With HSE06, we obtain for Pb2Cd2SSe3 (P3m1) an a-axis length of 4.298 Å, a c lattice constant of 16.40 Å, a mass per unit volume of 5.747 g/cm^3 and an average nearest-neighbor distance of 2.707 Å.

With PBEsol, we obtain for Ir2Co8NiPt (C2) an a-axis length of 8.392 Å, a unit-cell edge length b of 7.623 Å, a c lattice constant of 4.401 Å, a mass per unit volume of 13.30 g/cm^3, an average nearest-neighbor distance of 2.477 Å and a cell angle beta (conventional cell) of 100.1 °.

Calculations on SrAuP (P-6m2) with r2SCAN yield an a-axis length of 4.331 Å, a c lattice constant of 12.83 Å, a mass per unit volume of 7.544 g/cm^3 and an average nearest-neighbor distance of 2.757 Å.

Calculations on La6Mn2InGaS14 (P3) (FM) with HSE06 yield an a-axis length of 10.21 Å, a c lattice constant of 6.256 Å, a mass per unit volume of 4.636 g/cm^3 and an average nearest-neighbor distance of 2.553 Å.

Calculations on Hf3TiBi2As2 (P3m1) with r2SCAN yield an a-axis length of 3.902 Å, a c lattice constant of 13.22 Å, a mass per unit volume of 10.96 g/cm^3 and an average nearest-neighbor distance of 2.707 Å.

Calculations on C18H10Cl2N2O4 (P21/c) (under an applied pressure of 4 GPa) with r2SCAN+D3(BJ) yield an a-axis length of 11.89 Å, a unit-cell edge length b of 3.385 Å, a c lattice constant of 17.09 Å, a mass per unit volume of 2.075 g/cm^3, an average nearest-neighbor distance of 1.199 Å and a volume change of -13.66 %.

Calculations on Cr3GaHfSe8 (R3m) (ferromagnetic alignment) with PBEsol yield an a-axis length of 7.356 Å, a c lattice constant of 17.92 Å, a mass per unit volume of 6.145 g/cm^3 and an average nearest-neighbor distance of 2.463 Å.

Calculations on V2Rh3Pt (Cmmm) with r2SCAN yield an a-axis length of 3.826 Å, a unit-cell edge length b of 11.53 Å, a c lattice constant of 3.736 Å, a mass per unit volume of 12.21 g/cm^3, an average nearest-neighbor distance of 2.667 Å and a smallest first-neighbour distance of platinum of 2.674 Å.

With r2SCAN, we obtain for Ta3NbO6 (P-1) (uniaxial strain ∥ [100]: -1.2%) an a-axis length of 6.634 Å, a unit-cell edge length b of 6.736 Å, a c lattice constant of 6.747 Å, a mass per unit volume of 8.933 g/cm^3, an average nearest-neighbor distance of 2.020 Å and a smallest first-neighbour distance of niobium of 2.103 Å.

With PBEsol, we obtain for NbMn3Ga2C2 (P3m1) (no spin) an a-axis length of 2.939 Å, a c lattice constant of 12.27 Å, a mass per unit volume of 7.619 g/cm^3 and an average nearest-neighbor distance of 2.118 Å.

With r2SCAN, we obtain for TaZn7 (Fm-3m) (uniaxial strain ∥ [111]: +3%) an a-axis length of 7.838 Å, a mass per unit volume of 8.817 g/cm^3, an average nearest-neighbor distance of 2.737 Å, a smallest first-neighbour distance of tantalum of 2.737 Å, a longest Ta bond length in the first coordination shell of 2.805 Å and an average Poisson strain of -0.705 %.

Calculations on C2H6Zn (P21/c) with HSE06+D3 yield an a-axis length of 7.187 Å, a unit-cell edge length b of 7.339 Å, a c lattice constant of 7.897 Å, a mass per unit volume of 1.770 g/cm^3, an average nearest-neighbor distance of 1.187 Å and a cell angle beta (conventional cell) of 120.7 °.

Calculations on Sb6SeTe8 (P3m1) with r2SCAN+rVV10 yield an a-axis length of 4.265 Å, a c lattice constant of 30.66 Å, a mass per unit volume of 6.294 g/cm^3 and an average nearest-neighbor distance of 3.011 Å.

Calculations on PtSeO4 (Cmcm) (under an applied pressure of 5 GPa) with HSE06 yield an a-axis length of 6.416 Å, a unit-cell edge length b of 6.669 Å, a c lattice constant of 6.365 Å, a mass per unit volume of 8.245 g/cm^3, an average nearest-neighbor distance of 1.841 Å and a smallest first-neighbour distance of oxygen of 1.686 Å.

With HSE06, we obtain for AgZnCdTlS4 (C2) an a-axis length of 8.202 Å, a unit-cell edge length b of 11.44 Å, a c lattice constant of 5.801 Å, a mass per unit volume of 5.333 g/cm^3 and an average nearest-neighbor distance of 2.433 Å.

With r2SCAN, we obtain for MgLa2FeO6 (C2/m) (under an applied pressure of 2 GPa) an a-axis length of 9.382 Å, a unit-cell edge length b of 5.410 Å, a c lattice constant of 5.487 Å, a mass per unit volume of 6.638 g/cm^3, an average nearest-neighbor distance of 1.997 Å and a volume change of -1.108 %.

With r2SCAN, we obtain for NiPd2Sn4 (Cm) (-4.5% biaxial strain parallel to (010)) an a-axis length of 12.07 Å, a unit-cell edge length b of 4.387 Å, a c lattice constant of 5.167 Å, a mass per unit volume of 9.363 g/cm^3, an average nearest-neighbor distance of 2.627 Å and a smallest first-neighbour distance of nickel of 2.618 Å.

With r2SCAN, we obtain for InAl4N2P3 (R3m) an a-axis length of 3.647 Å, a c lattice constant of 44.83 Å, a mass per unit volume of 3.316 g/cm^3 and an average nearest-neighbor distance of 2.108 Å.

Calculations on Cs3RbRhO4 (Cm) with r2SCAN yield an a-axis length of 10.31 Å, a unit-cell edge length b of 6.689 Å, a c lattice constant of 6.575 Å, a mass per unit volume of 5.049 g/cm^3, an average nearest-neighbor distance of 2.364 Å and a cell angle beta (conventional cell) of 109.2 °.

With PBEsol, we obtain for Ni3PtPd3Al (C2/c) an a-axis length of 5.252 Å, a unit-cell edge length b of 15.07 Å, a c lattice constant of 5.249 Å, a mass per unit volume of 11.48 g/cm^3, an average nearest-neighbor distance of 2.592 Å and a cell angle beta (conventional cell) of 92.32 °.

Calculations on CaCo3CuB (P6/mmm) (+0.75% biaxial strain parallel to (0001)) with PBEsol yield an a-axis length of 5.030 Å, a c lattice constant of 6.756 Å, a mass per unit volume of 6.534 g/cm^3, an average nearest-neighbor distance of 2.226 Å, a smallest first-neighbour distance of calcium of 2.866 Å and a longest Ca bond length in the first coordination shell of 3.378 Å.

Calculations on ZrZnPbAl (Pmmm) with r2SCAN yield an a-axis length of 4.182 Å, a unit-cell edge length b of 4.191 Å, a c lattice constant of 4.483 Å, a mass per unit volume of 8.259 g/cm^3, an average nearest-neighbor distance of 2.960 Å and a smallest first-neighbour distance of lead of 2.960 Å.

With r2SCAN, we obtain for Pt5Al3 (Pbam) an a-axis length of 5.428 Å, a unit-cell edge length b of 10.79 Å, a c lattice constant of 3.969 Å, a mass per unit volume of 15.10 g/cm^3 and an average nearest-neighbor distance of 2.572 Å. In the lab, Pt5Al3 (Pbam) shows a = 5.417, b = 10.704, c = 3.956 Å (Ge3Rh5 type, powder XRD with LaB6 standard, on the paper's own axes) and a density of 15.342 g/cm³ (X-ray).

Calculations on Zr6N (P-31m) (uniaxial strain ∥ [11-20]: -1%) with r2SCAN yield an a-axis length of 5.684 Å, a c lattice constant of 5.194 Å, a mass per unit volume of 6.458 g/cm^3, an average nearest-neighbor distance of 2.255 Å, a smallest first-neighbour distance of zirconium of 2.248 Å and a longest Zr bond length in the first coordination shell of 2.260 Å.